{"compound": "MnFeNi2P2", "space_group": "Pmn21", "system": "-2% uniaxial strain along [100]", "method": "DFT-PBE", "volume [Å³ per atom]": 11.1}
{"compound": "titanium boride (TiB)", "space_group": "#62", "system": "-2% biaxial strain parallel to (001)", "method": "PET-MAD-S 1.6 (machine-learned potential)", "volume [Å³ per atom]": 10.3, "observed": "unstrained TiB (Pnma): volume 10.67 Å³/atom (diffraction)"}
{"compound": "rock-salt LaN", "space_group": "Fm-3m", "method": "DFT-r2SCAN", "volume [Å³ per atom]": 18.6, "observed": "volume 18.62 Å³/atom (diffraction)"}
{"compound": "Sb₂S₃", "space_group": "#12", "method": "PBE+D3(BJ)", "volume [Å³ per atom]": 23.8, "observed": "Sb2S3 (Pnma): volume 24.22 Å³/atom (128 K, diffraction)"}